- rock-salt SnS: r2SCAN density 5.106 g/cm³, mean distance to the nearest neighbour 2.905 Å, lattice constant a 5.810 Å, mean distance from the Sn site to its 6 nearest neighbours 2.905 Å [observed: a = 5.8 Å (diffraction); SnS (orthorhombic, Pnma): density 5.08 g/cm³]
- In₃BN₂As₂ (space group Cm, no. 8): r2SCAN density 6.196 g/cm³, mean distance to the nearest neighbour 2.020 Å, lattice constant a 11.48 Å, lattice constant b 3.734 Å, lattice constant c 6.690 Å, β of the conventional cell 94.71 °
- C₇H₈S (space group P2₁, no. 4): rVV10 density 1.268 g/cm³, mean distance to the nearest neighbour 1.146 Å, lattice constant a 5.281 Å, lattice constant b 5.140 Å, lattice constant c 12.02 Å, β of the conventional cell 94.45 °
- CdHgZn₄S₆ (space group P3m1, no. 156): PBEsol density 5.022 g/cm³, mean distance to the nearest neighbour 2.365 Å, lattice constant a 3.887 Å, lattice constant c 19.38 Å, mean distance from the S site to its first shell of neighbours 2.383 Å
- BaTiTe₃ (space group P3m1, no. 156): r2SCAN density 5.540 g/cm³, mean distance to the nearest neighbour 2.967 Å, lattice constant a 4.928 Å, lattice constant c 8.096 Å, mean distance from the Te site to its first shell of neighbours 3.172 Å
- Cl (space group I4/mmm): rev-vdW-DF2 density 2.618 g/cm³, mean distance to the nearest neighbour 2.612 Å, lattice constant a 2.612 Å, mean distance from the Cl site to its 4 nearest neighbours 2.612 Å [observed: Cl2 (orthorhombic, Cmce): density 2.09 g/cm³]
- Co₂Ag₃Al₃ (space group P4/mmm, no. 123): PBEsol density 7.735 g/cm³, mean distance to the nearest neighbour 2.543 Å, lattice constant a 3.009 Å, lattice constant c 12.38 Å, mean distance from the Ag site to its 14 nearest neighbours 2.841 Å
- MgLu2HfO6 (space group R3): PBEsol density 8.764 g/cm³, mean distance to the nearest neighbour 2.077 Å, lattice constant a 5.457 Å, lattice constant c 14.30 Å, mean distance from the Lu site to its 6 nearest neighbours 2.236 Å
- TaZr3SnO10 (space group R3m): r2SCAN density 7.275 g/cm³, mean distance to the nearest neighbour 2.145 Å, lattice constant a 3.591 Å, lattice constant c 44.96 Å, mean distance from the Ta site to its 8 nearest neighbours 2.121 Å
- LaOH (space group R-3m): PBEsol density 5.662 g/cm³, mean distance to the nearest neighbour 2.431 Å, lattice constant a 4.001 Å, lattice constant c 19.79 Å, mean distance from the La site to its 8 nearest neighbours 2.465 Å
- CaAl₂As₂ (space group P6₃/mmc, no. 194): r2SCAN density 3.483 g/cm³, mean distance to the nearest neighbour 2.613 Å, lattice constant a 3.966 Å, lattice constant c 17.07 Å, mean distance from the Al site to its 4 nearest neighbours 2.531 Å
- In₄CdS₃ (space group P2/c, no. 13): r2SCAN density 5.777 g/cm³, mean distance to the nearest neighbour 2.767 Å, lattice constant a 7.014 Å, lattice constant c 6.807 Å, β of the conventional cell 110.4 °, mean distance from the Cd site to its 6 nearest neighbours 2.975 Å
- VNiSb (space group P6₃/mmc, no. 194): PBEsol density 8.840 g/cm³, mean distance to the nearest neighbour 2.559 Å, lattice constant a 4.314 Å, lattice constant c 5.392 Å, mean distance from the Sb site to its 9 nearest neighbours 2.688 Å
- SrLaVO₄ (space group Cmcm, no. 63): r2SCAN density 6.024 g/cm³, mean distance to the nearest neighbour 2.116 Å, lattice constant a 5.454 Å, lattice constant b 12.62 Å, lattice constant c 5.471 Å
- NbMo₂CrN₄ (space group P3m1, no. 156): r2SCAN density 8.359 g/cm³, mean distance to the nearest neighbour 2.132 Å, lattice constant a 2.847 Å
- SrTaO3 (space group I4/mcm): r2SCAN density 8.043 g/cm³, mean distance to the nearest neighbour 2.162 Å, lattice constant a 5.689 Å, lattice constant c 8.078 Å, mean distance from the Ta site to its 6 nearest neighbours 2.019 Å